| compound | symmetry | system | theory | remark | result | measured |
|---|---|---|---|---|---|---|
| perovskite-type RbNbO3 | Amm2 | - | GGA-PBEsol | - | average volume per atom 13 A^3/atom | volume = 13.63 Å³/atom (300 K, diffraction) |
| TiMo | Cmmm | -0.5% uniaxial strain along [010] | PW91+SOC | - | electronic density of states near the Fermi level (within about 0.2 eV) 1.225 states/eV per atom; avg. Fermi velocity vF 4.305 10⁵ m/s | - |
| K3BiNb2O9 | P4mm | +3.6% biaxial strain in the (001) plane | GGA-PBE | - | (001) out-of-plane strain -0.718 % | - |
| TiNb3WC5 | R3m | - | PET-MAD-S 1.6 (machine-learned potential) | - | second-order elastic constant C44 194.2 GPa; polycrystalline Poisson's ratio ν (Hill average) 0.262; longitudinal wave velocity of the polycrystalline aggregate 7.302 km/s; aggregate shear-wave velocity VS 4.149 km/s; Debye temperature (elastic) 619.5 K | - |
| trigonal Si6O | P-31c | - | GGA-PBE | - | ΔEf 0.3 eV atom⁻¹ | - |
| trigonal HfSi3C2Ge2 | P3m1 | - | MACE-MPA-0 (machine-learned potential) | - | softest optical mode frequency at q = 0 (negative if unstable) 18.35 cm^-1 | - |
| rhombohedral Pt3IrAl4 | R3 | +1% uniaxial strain along [0001] | r2SCAN+rVV10 | - | electronic density of states near the Fermi level (within about 0.2 eV) 0.439 states/eV per atom; energy difference ΔE with respect to the unstrained lattice 0.903 meV atom⁻¹; axial stress under uniaxial loading (tensile positive) 2.011 GPa | - |
| HfMoSi4 | F222 | - | MACE-MPA-0 (machine-learned potential) | without LO-TO splitting | maximum zone-center phonon frequency (no LO-TO splitting) 341 cm^-1 | - |
| InAlO3 | R32 | -1.5% biaxial strain in the (11-20) plane | HSE06@PBE | - | theoretical minimum direct band gap 4.286 eV | - |
| rhombohedral ordered RuGe0.75Si0.25 | R3 | +1% biaxial strain in the (0001) plane | HSE06@PBE | doubtful: the step to a band edge, which was taken from another method's bands, may not hold here | theoretical band gap Eg 0.2 eV | - |
| monoclinic HfSnO4 | P2/c | - | GGA-PBEsol | - | hole eff. mass (directional harmonic avg.) 1.931 m0 | - |
| Cu4InBi | P-6m2 | at 8 GPa | GGA-PBE | - | a-axis lattice constant 4.484 Å; length of lattice vector c 5.469 Å; theoretical density 10.08 g cm⁻³; ⟨dNN⟩ 2.562 Å | - |
| Sc2Cr3Si5 | Ibam | - | GGA-PBE | - | ΔEf -0.4 eV atom⁻¹ | - |
| RuFe2Pd | P4/mmm | -2.4% biaxial strain in the (001) plane | vdW-DF-cx | doubtful | total magnetic moment per atom 0.0 μ_B/atom | - |
| cubic RhCo | Fd-3m | - | r²SCAN | - | total magnetic moment per atom 1.2 μ_B/atom | - |
| cubic perovskite PbTiO3 | - | - | GGA-PBEsol | - | aggregate shear-wave velocity VS 3.440 km/s; Debye temperature (elastic) 497.5 K | PbTiO3 (P4mm): Debye temperature = 337 K (polycrystal, calorimetric, specific heat) |
| tetragonal NbAs | I4_1md | -1.5% uniaxial strain along [100] | PET-OMat-S+D3(BJ) (machine-learned potential) | without LO-TO splitting | maximum zone-center phonon frequency (no LO-TO splitting) 292 cm^-1 | unstrained NbAs (non-centrosymmetric body-centred tetragonal (NbAs type), I41md): highest zone-centre phonon = 268.2 cm⁻¹ (single crystal, 300 K, polarized micro-Raman) |
| orthorhombic Co2NiAl | Pmmm | - | GGA-PBEsol | - | total magnetic moment per atom 0.6 μ_B/atom | - |
| tetragonal WTeO6 | P4mm | - | GGA-PBEsol | - | a-axis lattice constant 5.329 Å; length of lattice vector c 3.815 Å; theoretical density 6.244 g cm⁻³; ⟨dNN⟩ 1.859 Å | - |
| tetragonal ordered Hg0.75Zn0.25Te | P-4m2 | +2.4% biaxial strain in the (001) plane | r²SCAN | - | average volume per atom 34 A^3/atom | - |
| monoclinic Pd3Pt2NiSi3 | Pm | - | r²SCAN | - | average volume per atom 14 A^3/atom | - |
| rhombohedral Cd4Hg3SeTe6 | R3m | - | PET-MAD-S 1.6 (machine-learned potential) | without LO-TO splitting | maximum zone-center phonon frequency (no LO-TO splitting) 175 cm^-1 | - |
| fcc Ir | Fm-3m | - | GGA-PBE | - | B0 349 GPa | bulk modulus = 371 GPa (fcc, 298 K, annealed) |
| Sr2HfZrO6 | P4/mmm | at 4 GPa | GGA-PBEsol | - | (V − V0)/V0 -2.211 % | - |